1. BeCd4Se3Te2 in No. 44: GGA-PBEsol volume 28.0 Å³/atom
2. yttrium scandium indium nitride (Y6ScInN8) in No. 10, (100) biaxial strain, ε = -1%: WC computed band gap 0.41 eV
3. IrO2 in P42/mnm: vdW-DF-C09 volume 10.6 Å³/atom [expt.: volume = 10.68 Å³/atom (diffraction)]
4. Ir-Co-Ru compound IrCo3Ru in No. 160: GGA-PBEsol computed band gap 0.00 eV
5. Sr3RhC3P2N in No. 6: GGA-PBEsol bulk modulus 31 GPa
6. cinnabar-type HgSe: HSE computed band gap 1.46 eV [expt.: HgSe (F-43m): band gap = 0.0 eV (zero-gap material)]
7. Hf4TiSSe9 in No. 156: r²SCAN+rVV10 shear modulus (Hill average) 25.11 GPa, Young's modulus (Hill average) 61.01 GPa, elastic constant C11 127.3 GPa, elastic constant C12 26.19 GPa, elastic constant C13 8.99 GPa
8. Ta2W3Ga in Cmmm, on the lattice of Ta2W3Sn: r²SCAN density of states within about 0.2 eV of the Fermi level 0.623 states/eV per atom
9. NbAu7 in Fm-3m: GGA-PBEsol lowest optical phonon at the zone centre (negative if imaginary) 50.47 cm⁻¹
10. WTeO6 in P2/m: PET-OMat-S (machine-learned potential) volume 15.3 Å³/atom
11. MgSc2Se2Te2 in No. 5, at the lattice parameters of MgAl2Se2Te2: PET-MAD-S 1.6 (machine-learned potential) shear modulus (Hill average) 7.26 GPa, Young's modulus (Hill average) 20.51 GPa, Poisson's ratio (Hill average) 0.413, longitudinal speed of sound in a polycrystal 3.377 km/s, transverse speed of sound in a polycrystal 1.299 km/s, elastic Debye temperature 142.6 K
12. Sr2P2O5 in No. 71: DFT-LDA (remark: doubtful: the gap is so narrow that the bands may be inverted) electron effective mass 1.49 m_e
13. magnesium carbide (Mg2C3) in No. 58, (001) biaxial strain, ε = +2%: GGA-PBEsol volume 12.8 Å³/atom
14. Ga5AlN2Sb4 in No. 5: r²SCAN formation energy -0.18 eV/atom
15. Mn-Fe-Co-Ga compound MnFeCo4Ga2 in No. 160, ordered, space group R3m, 50% unlike pairs: PBEsol+DMFT largest lasting moment of a d shell in the paramagnet 3.378 μB, largest instantaneous moment of a d shell 3.573 μB
16. Al5Ag in Pmma: GGA-PBEsol volume 16.5 Å³/atom
17. titanium vanadium carbide (Ti2V2C3) in No. 160, at a pressure of 3 GPa: r²SCAN volume 10.5 Å³/atom
18. calcium copper oxide (CaCuO2) in No. 65, +3% biaxial strain parallel to (010), zero out-of-plane strain: DFT-LDA density of states within about 0.2 eV of the Fermi level 0.270 states/eV per atom
19. Ag-Pb-Bi compound Ag4PbBi in No. 216: WC formation energy 0.03 eV/atom
20. cesium rubidium tin iodide (CsRbSnI6) in No. 129: PET-OMat-S (machine-learned potential) highest zone-centre vibration of the computed cell 151.0 cm⁻¹
21. Mo-Cr-Mn compound Mo2CrMn in No. 225: SCAN+rVV10 density of states within about 0.2 eV of the Fermi level 0.883 states/eV per atom, mean Fermi velocity 3.523 10⁵ m/s
22. C6H6In2F2O4 in No. 2: r²SCAN+D3(BJ) (remark: doubtful) hole mass (harmonic mean over directions) 3.410 m_e
23. vanadium carbide (V2C) in No. 62: OFR2 reflectance at 589 nm 56.59 %, refractive index at 589 nm 3.921, extinction coefficient at 589 nm 3.452, refractive index at 193 nm 1.674, extinction coefficient at 193 nm 2.659
24. Au-Hg compound AuHg4 in No. 139: vdW-DF3-opt2 density of states within about 0.2 eV of the Fermi level 0.395 states/eV per atom